First-principles data

Crystal, Symmetry, Case, Functional, Remark, Result, lab value
BaSr2CaS4, Cmmm, -2% biaxial strain in the (001) plane, PBE0, -, calculated minimum vertical band gap 3.876 eV, -
triclinic Cl2Ge3H10N2O4, No. 2, -, TASK, -, electron effective mass 1.31 m_0, -
tetragonal mercury(I) iodide, No. 139, -, GW (G₀W₀@r²SCAN), -, calculated band gap 2.99 eV, "band gap 2.37 eV (at 300 K, by optical absorption, on a single crystal)"
monoclinic Al2Cl2SSe, No. 6, -, MN12-SX, -, calculated band gap 4.87 eV, -
GeH4, P212121, -, r²SCAN+rVV10, doubtful: two programs disagree under rev-vdW-DF2, volume 12.4 A^3/atom, -
tetragonal magnesium metastannate, No. 127, -, r2SCAN, -, E_form -1.98 eV per atom, -
orthorhombic BeSeTeZn, No. 25, "-3% biaxial strain in the (010) plane, other dimensions held", MACE-MPA-0 (machine-learned potential), -, E_strained − E_unstrained 20.03 meV atom⁻¹; avg. in-plane stress (+ = tension) -4.818 GPa, -
rhombohedral Al3As4Bi3In4, No. 160, -, rMS-RPBEl, -, N(E) within ~0.4 eV of E_F 0.105 states/eV per atom, -
rhombohedral BrF2Na, No. 166, -1.2% biaxial strain in the (0001) plane, WC, -, calculated minimum vertical band gap 1.398 eV, -
orthorhombic Al5Pt3Ti, No. 44, -, LDA, -, N(E) within ~0.2 eV of E_F 0.598 states/eV per atom, -
scheelite-type samarium(III) arsenate, -, -0.8% biaxial strain in the (001) plane, HSE12, -, largest local spin magnetic moment μ_spin 4.956 μB; E_strained − E_unstrained 1.358 meV atom⁻¹; avg. in-plane stress (+ = tension) -2.318 GPa, -
Mn2Pd3Ni3, Pmmm, -, GAM, -, volume 14.1 A^3/atom, -
tetragonal Ca2HfO4, No. 139, at 15 GPa, HSE06, -, calculated minimum vertical band gap 5.465 eV; Voigt–Reuss–Hill shear modulus 94.16 GPa; E_VRH 244.8 GPa; C11 428.9 GPa; C12 75.67 GPa; C13 115.1 GPa, -
CdCuAs, I41md, -, HSE06, -, calculated band gap 0.00 eV, -
tetragonal MnTiW2, No. 129, +1.2% biaxial strain in the (001) plane, PBEsol, -, volume 14.5 A^3/atom, -
rhombohedral AlSbSeZn, No. 160, -, MACE-MPA-0 (machine-learned potential), -, B_0 49 GPa, -